First-principles data

| compound | symmetry | system | theory | remark | result | experiment |
|---|---|---|---|---|---|---|
| Al4Pd5Y | P4/mmm | - | DFT-r2SCAN | doubtful | mean density of states in a window of roughly ±0.2 eV centred on E_F 0.369 states/eV per atom | - |
| Mn2Al3Ga3 | P2/m | - | DFT-r2SCAN | doubtful: it includes the strain energy of another functional's geometry | formation energy -0.11 eV atom⁻¹ | - |
| Co5Ni3Ru2 | Amm2 | - | SevenNet-0 (machine-learned potential) | - | frequency of the lowest Γ-point optical mode (negative values denote imaginary frequencies) 62.05 cm-1 | - |
| Sc6SnTe10 | R-3m | +3% biaxial strain in the (0001) plane, other dimensions held | r2SCAN+D3(BJ) | - | average in-plane stress (σ_xx + σ_yy)/2 (tensile > 0) 2.533 GPa | - |
| β-Mg2P2O7 | C2/m | - | DFT-HSE06 | - | photon energy at which the absorption coefficient reaches 10 μm⁻¹ 9.421 eV; spectral reflectance at 589 nm 5.067 %; n(589 nm) 1.581; absorption index k at 589 nm 0.000; n(193 nm) 1.689; absorption index k at 193 nm 0.000 | Mg2P2O7 (P21/c): refractive index 1.602 |
| Cu2SrO2 | I4_1/amd | -2% biaxial strain in the (100) plane | HLE16 | - | m_h* (harmonic average over directions) 1.325 mₑ | - |
| IrBa2O4 | P2/m | - | DFT-HSE06 | - | volume 19.1 Å^3/atom | - |
| InBN2 | P-6m2 | on the lattice of GaBN2 | r2SCAN+rVV10 | - | computed band gap E_g 0.00 eV | - |
| LiRbGeF6 | P312 | - | mBEEF | - | average electron effective mass 0.67 mₑ | - |
| Xe | Fm-3m | - | HSE06+D3 | - | energy with respect to the hexagonal close-packed structure -0.02 meV/atom | - |
| SnCdCs2TeSe3 | Cm | - | DFT-HSE06 | - | computed band gap E_g 2.51 eV | - |
| GaAl2Fe3 | P-3m1 | - | DFT-PBEsol | - | elastic tensor component C44 88.06 GPa; ν_H 0.273; polycrystalline longitudinal sound velocity 6.859 km s⁻¹; transverse acoustic velocity v_T in polycrystalline form 3.831 km s⁻¹; θ_D^el 562.0 K | - |
| GaInNSb | Pmmm | - | DFT-PBEsol | - | crystal density 7.149 g cm⁻³; mean nearest-neighbour (NN) spacing 2.624 angstrom; unit-cell parameter a 3.707 angstrom; cell parameter along the b axis 3.715 angstrom; length of lattice vector c 5.402 angstrom; average N-site bond length (12 nearest neighbors) 3.059 angstrom | - |
| Cu2MgF8 | I422 | - | DFT-HSE06 | - | volume 11.8 Å^3/atom | - |
| Nb3B4 | Immm | +1.6% biaxial strain in the (010) plane | vdW-DF | - | mean density of states in a window of roughly ±0.2 eV centred on E_F 0.301 states/eV per atom | - |
| GaCo4Mg3 | P4/mmm | on the lattice of Mg3Rh4Ga | PBEsol+DMFT | - | largest persistent d-electron local moment in the paramagnet 0.801 μB; maximum short-time (τ = 0) d-shell moment 1.472 μB; quasiparticle mass enhancement 2.530 | - |
| NiAs-type AlAs | P6_3/mmc | - | DFT-r2SCAN | - | mean density of states in a window of roughly ±0.2 eV centred on E_F 0.155 states/eV per atom; average Fermi velocity 7.128 10⁵ m/s | - |
| Sn2Mo15Se19 | R-3c | -3% biaxial strain in the (0001) plane | DFT-HSE06 | - | volume 21.5 Å^3/atom | - |
| monoclinic L-histidine (C6H9N3O2) | - | - | HSE06+D3(BJ) | - | computed minimum direct energy gap 5.615 eV; m_h* (harmonic average over directions) 3.086 mₑ | - |
| In2Ba | P6/mmm | - | DFT-PBEsol | - | volume 32.2 Å^3/atom | - |
| Zn2Be2MgS5 | R3m | -2% biaxial strain in the (10-10) plane | GAM | - | average electron effective mass 0.31 mₑ | - |
| SnNi5Sb | P4/mmm | - | DFT-r2SCAN | - | formation energy -0.10 eV atom⁻¹ | - |
| AgCaAs | P6_3mc | - | SevenNet-l3i5 (machine-learned potential) | - | volume 22.6 Å^3/atom | AgCaAs (P-62m): volume 21.32 Å³/atom (diffraction) |
| VPbO3 | P2_1/m | spins alternating (010) planes | ωB97X | - | computed minimum direct energy gap 8.202 eV; max. atomic spin moment m_s 0.981 μB | - |